Q: What does DFT (r2SCAN) give for L12 Pt3Sn (Pm-3m)?
A: The density of states within about 0.2 eV of the Fermi level is 0.291 states/eV per atom and the mean Fermi velocity is 3.206 10⁵ m/s.

Q: What does MACE-MPA-0+D3(BJ) (machine-learned potential) give for BeNaAgSiSe4 (I-4) (-1.6% uniaxial strain along [110])?
A: The energy relative to the unstrained cell is -0.567 meV/atom and the uniaxial stress, positive in tension is 0.255 GPa.

Q: What does HSE06+D3(BJ) give for Bi2Te3-type In2Te3 (R-3m) (+2.4% uniaxial strain along [0001], other dimensions held) (remark: without LO-TO splitting)?
A: The highest zone-center phonon frequency is 160 cm-1.

Q: What does hybrid DFT (HSE06) give for SrScAgS3 (Cmcm)?
A: The calculated band gap is 2.3 eV.

Task: estimate the PET-OMAD-S (machine-learned potential) result for TiPtSi (F-43m).
Answer: mean lattice thermal conductivity at 300 K 28.55 W/(m K) and mean lattice thermal conductivity at 300 K with a single isotope of each element 30.01 W/(m K)

Task: estimate the DFT (PBEsol) result for Ga4SnSb2Te (I-42m) (8 GPa).
Answer: lowest optical phonon at the zone centre (negative if imaginary) 18.47 cm⁻¹

Q: What does rigid-ion Morse (force field) give for distrontium stannate (Cmce) (-2% biaxial strain parallel to (100)) (remark: doubtful)?
A: The volume is 15 Å³/atom.

Q: What does hybrid DFT (HSE06) give for K2AgSbO4 (I-4)?
A: The calculated smallest direct gap is 2.539 eV.

Q: What does DFT (r2SCAN) give for La2S2Te (Immm)?
A: The density is 4.307 g/cm³, the mean distance to the nearest neighbour is 2.947 Å, the lattice constant a is 4.512 Å, the lattice constant b is 5.525 Å, the lattice constant c is 14.52 Å and the mean distance from the La site to its 6 nearest neighbours is 3.001 Å.

Task: estimate the hybrid DFT (HSE06) result for Fe2BiSbO8 (Immm).
Answer: net magnetic moment 0.0 μB/atom

Q: What does DFT (r2SCAN) give for LaInAl2N4 (I-4)?
A: The calculated band gap is 1.3 eV.

Q: What does DFT (r2SCAN) give for CaAg2Ga3 (P6/mmm) (with the lattice vectors of CaCu2Ga3)?
A: The density of states within about 0.2 eV of the Fermi level is 0.219 states/eV per atom.

Task: estimate the DFT (PBEsol) result for Mo2CoB2 (Immm) (-0.5% biaxial strain parallel to (001)).
Answer: volume 10 Å³/atom

Q: What does DFT (PBEsol) give for MgCd2Zn3Se6 (P3m1)?
A: The hole mass (harmonic mean over directions) is 0.288 m_e, the shear modulus (Hill average) is 19.56 GPa, the Young's modulus (Hill average) is 52.55 GPa, the elastic constant C11 is 81.27 GPa and the elastic constant C12 is 43.68 GPa.

Q: What does PET-MAD-S 1.6 (machine-learned potential) give for InAl2PBi2 (P3m1)?
A: The bulk modulus is 49 GPa.

Task: estimate the DFT (r2SCAN) result for SrNiAuCd (R3m) (ε_biax = +4.5% in the (11-20) plane, all other strains zero).
Answer: lowest optical phonon at the zone centre (negative if imaginary) 55.98 cm⁻¹

Task: estimate the hybrid DFT (HSE06) result for Rb2AuF5 (P4/mmm) (remark: without LO-TO splitting).
Answer: highest zone-center phonon frequency 571 cm-1

Q: What does r2SCAN+SOC give for CuAu-I-type MnNi?
A: The density of states within about 0.2 eV of the Fermi level is 0.501 states/eV per atom, the largest spin moment on one atom is 3.839 μB and the largest orbital moment on one atom, in size is 0.047 μB.

Q: What does DFT (r2SCAN) give for K3Na6As2P (Immm) (-1.5% biaxial strain parallel to (010))?
A: The volume is 24 Å³/atom.

Q: What does DFT (r2SCAN) give for LiO (P-62m) (remark: without LO-TO splitting)?
A: The highest zone-center phonon frequency is 895 cm-1.
Measurements on LiO (P63/mmc) find a highest zone-centre phonon of 790 cm⁻¹ (powder, Raman).

Q: What does Stillinger-Weber (force field) give for Zn2SeTe (P-4m2) (+1.5% [001] uniaxial strain, lateral dimensions fixed)?
A: The energy relative to the unstrained cell is 1.807 meV/atom and the uniaxial stress, positive in tension is 1.492 GPa.

Q: What does SevenNet-l3i5 (machine-learned potential) give for SmIrPt (Imma)?
A: The formation energy is -0.9 eV/atom.

Q: What does rev-vdW-DF2 give for SrIr3Ga2 (P6/mmm)?
A: The elastic constant C44 is 77.64 GPa, the Poisson's ratio (Hill average) is 0.295, the longitudinal speed of sound in a polycrystal is 4.565 km/s, the transverse speed of sound in a polycrystal is 2.462 km/s and the elastic Debye temperature is 312.7 K.

Task: estimate the DFT (PBEsol) result for MgZn5O6 (P-3m1) (uniaxial strain ε = -0.5% along [0001]).
Answer: calculated smallest direct gap 1.294 eV

Task: estimate the optPBE-vdW result for SnGe2C (Pmm2).
Answer: volume 20 Å³/atom

Task: estimate the DFT (r2SCAN) result for RuRh3 (P4/mmm).
Answer: phonon-limited resistivity at 300 K 8 μΩ cm

Task: estimate the PET-OMat-S (machine-learned potential) result for La3AgN3 (P4/mmm).
Answer: volume 19 Å³/atom

Q: What does PET-OMat-S (machine-learned potential) give for MgYAlSi2 (P3m1)?
A: The bulk modulus is 64 GPa.

Q: What does r2SCAN+D3(BJ)-ATM give for BZO (I4/mcm)?
A: The mean electronic relative permittivity is 4.484, the long-wavelength refractive index (mean over directions) is 2.118 and the birefringence (extraordinary less ordinary index) is 0.002.
Experiment gives BaZrO3 (Pm-3m) an electronic permittivity of 4.

Q: What does DFT (r2SCAN) give for BaIrSiO6 (P312) (+2% [11-20] uniaxial strain, lateral dimensions fixed) (remark: without LO-TO splitting)?
A: The highest zone-center phonon frequency is 739 cm-1.

Task: estimate the PBEsol on HSE06 bands + spin-orbit coupling result for Ge2Si (P3m1) (-2.25% biaxial strain parallel to (0001)) (remark: doubtful).
Answer: electron mobility at 300 K (mean over directions) 564.8 cm²/(V s), electron mobility at 300 K (in the strained plane, on average) 482.7 cm²/(V s) and electron mobility at 300 K (normal to the strained plane) 729.1 cm²/(V s)

Task: estimate the PET-OMat-S (machine-learned potential) result for SrMnRhP2 (I-4m2).
Answer: formation energy -0.9 eV/atom